Simulation summary

Calculations on a neutral interstitial H atom in rhombohedral N₂TiZr (R3̄m, no. 166) (supercell size: 32 atoms, reference: pure elements) with revTPSS (remark: doubtful: it includes the strain energy of another functional's geometry) yield a defect formation energy of 1.7 eV.
With r2SCAN+SOC, we obtain for P substituting for C in TiTaC2 (R-3m) (1 in 14) an electronic DOS in a window of about ±0.4 eV centered on the Fermi energy of 0.294 states/eV per atom.
With DFT-PBE, we obtain for the neutral Pt self-interstitial in orthorhombic GePt₄Si₃ (Pmc2₁, no. 26) (supercell size: 32 atoms, reference: pure elements) a defect formation energy of 1.5 eV.
Calculations on a neutral Al-on-P antisite (next to 1 Ga and 3 In) in monoclinic AlGaIn₄P₆ (Pm, no. 6) (24-atom supercell) with DFT-PBE yield an average displacement of first-nearest-neighbor atoms away from the defect site of 0.087 angstrom and a maximum host-atom displacement Δr_max of 0.160 angstrom.
With MACE-MPA-0 (machine-learned potential), we obtain for substitutional Au in alpha-elemental tantalum (1 of 32 replaced) an energy of substitution of -0.3 eV.
Calculations on Hg substituting for Ga (site 2 of 4) in Ga4TeSe2S (P3m1) (1 in 16) with r2SCAN+D3(BJ) yield a lattice parameter a of 3.828 angstrom, a c-axis length of 15.95 angstrom, a ⟨d_NN⟩ (dopant site, 4-fold coordination) of 2.585 angstrom and a change in average atomic volume of -0.145 %.
With r2SCAN+D3(BJ), we obtain for an isolated sheet of trigonal zirconium(IV) molybdate (P3̄m1, no. 164) (1-layer-thick film) (remark: doubtful) a hole effective mass m_h* harmonically averaged over directions of 5.878 m_0.
With HSEsol, we obtain for tetragonal Ba₂O₆SnTi (P4/mmm, no. 123) (remark: doubtful: the step to a band edge, which was taken from another method's bands, may not hold here) a theoretical energy band gap of 3.9 eV.
Calculations on cubic BaK (Pm3̄m, no. 221) with optB88-vdW yield an average volume per atom of 59 Å³/atom.
With DFT-r2SCAN, we obtain for cubic SSn₄Te₃ (Pm3̄m, no. 221) a bulk modulus B of 46 GPa.
With DFT-PBEsol, we obtain for trigonal As₂GaIn (112̄0) (P3m1, no. 156) (8.3 Å thick film) a valence band maximum below the vacuum level of 5.2 eV.
With DFT-PBEsol, we obtain for a neutral N vacancy in Ti4C3N (R-3m) (32-atom cell) an electronic DOS in a window of about ±0.4 eV centered on the Fermi energy of 0.241 states/eV per atom.
Calculations on the (11-20) surface of La2CCl (R-3m) (3.8 Å film) with DFT-PBEsol yield an electronic DOS in a window of about ±0.2 eV centered on the Fermi energy of 0.952 states/eV per atom.
Measurements on Cd0.25Zn0.75S (alloy, P63mc) find a band gap of 3.2 eV (film, optical absorption). Calculations on trigonal CdS₄Zn₃ (112̄0) (P3m1, no. 156) (3.9 Å thick film) with PBE+D3(BJ) yield a theoretical energy band gap of 3.1 eV.
With DFT-PBE, we obtain for monoclinic Ga₃InO₆ (Cm, no. 8) (remark: doubtful: it includes the strain energy of another functional's geometry) a formation energy of -1.7 eV per atom.
With DFT-PBE, we obtain for tetragonal B₄BaCu₄O₁₂Sr (I422, no. 97) (remark: not the ground state; doubtful) a largest local magnetic moment (spin contribution) of 0.583 μB and a ΔE_mix vs. I4/mcm SrCu₂B₂O₆ and I4/mcm BaCu₂B₂O₆ of 1.529 meV per atom.
With DFT-PBEsol, we obtain for a Br substitutional on Te (site 1 of 2) in a sheet of tungsten(IV) telluride (Br doping level: 4.17%) a thickness between the outermost atoms of 4.184 angstrom, a ⟨d_NN⟩ (dopant site, 3-fold coordination) of 2.740 angstrom and a relative variation of the area per atom of -0.209 %.
Calculations on a N substitutional on O (next to 1 Cu and 1 La) in tetragonal CuLaO₄Sr (I4mm, no. 107) (N doping level: 5%) with DFT-PBE yield an electronic DOS in a window of about ±0.4 eV centered on the Fermi energy of 0.301 states/eV per atom.
With DFT (LDA), we obtain for the (001) surface of W2Ag (Fmmm) (6.9 Å film) an electronic DOS in a window of about ±0.2 eV centered on the Fermi energy of 0.907 states/eV per atom.
With DFT-PBEsol, we obtain for a (101̄0) slab of trigonal rubidium hexafluorostannate(IV) (P3̄m1, no. 164) (10.7 Å thick film) (remark: doubtful: it includes the strain energy of another functional's geometry) a surface energy σ of 0.2 J/m².
Measurements on NiH (Fm-3m) find a formation enthalpy of -4.4 kJ/mol. Calculations on rock-salt nickel monohydride with DFT (LDA) (remark: doubtful: it includes the strain energy of another functional's geometry) yield a formation energy of -0.2 eV per atom.
With WC, we obtain for a neutral interstitial F atom in hexagonal S₄TaW (P6̄m2, no. 187) (24-atom supercell) (remark: doubtful) an electronic DOS in a window of about ±0.4 eV centered on the Fermi energy of 0.155 states/eV per atom.
When bulk Si3N4 (cubic spinel, Fd-3m) is measured, the band gap is 4.8 eV (powder, soft X-ray absorption and emission spectroscopy). Calculations on beta-trisilicon tetranitride (0001) (7.3 Å thick film) with HSE06@PBE yield a theoretical smallest valence-to-conduction band gap at the same k-point of 3.342 eV.
In the lab, K2SnBr6 (P21/c) shows a = 7.435, b = 7.437 Å (single crystal, single-crystal X-ray diffraction, on the paper's own axes). With DFT-PBEsol, we obtain for monoclinic potassium hexabromostannate(IV) a lattice parameter a of 7.383 angstrom, a b-axis lattice constant of 7.579 angstrom, a c-axis length of 12.76 angstrom and a cell angle beta (conventional cell) of 124.9 °.
With DFT-PBEsol, we obtain for rock-salt zirconium(III) nitride (110) (11.4 Å thick film) an electronic DOS in a window of about ±0.2 eV centered on the Fermi energy of 0.388 states/eV per atom.
With PBE+D3(BJ), we obtain for monoclinic Ge₂S₃Se (Cm, no. 8) a theoretical energy band gap of 1.4 eV.
Calculations on a neutral vacant O site (site 7 of 8) in trigonal Mg₃O₈Zn₅ (P3m1, no. 156) (supercell size: 48 atoms, reference: pure elements) with DFT-r2SCAN (remark: doubtful: it includes the strain energy of another functional's geometry) yield a defect formation energy of 4.2 eV.
With DFT-PBE, we obtain for monoclinic Pb₆S₃SeTe₂ (110) (P2/m, no. 10) (3.8 Å thick film) a valence band maximum below the vacuum level of 4.2 eV.
With DFT-PBEsol, we obtain for a F substitutional on O (next to 1 Mo) in tetragonal MoO₆W (P4mm, no. 99) (1 of 24 replaced) an energy of substitution of -1.3 eV.
Calculations on monoclinic CuInO₈W₂ (C2/c, no. 15) with DFT (LDA) (remark: doubtful: it includes the strain energy of another functional's geometry) yield a formation energy of -2.1 eV per atom.
With r2SCAN+D4, we obtain for monoclinic Bi₂S₅Sb₆SeTe₆ (Pm, no. 6) (remark: doubtful: it includes the strain energy of another functional's geometry) a formation energy of -0.2 eV per atom.
With DFT-PBEsol, we obtain for monoclinic In₃Sn (010) (Cm, no. 8) (8.3 Å thick film) a surface energy σ of 0.3 J/m².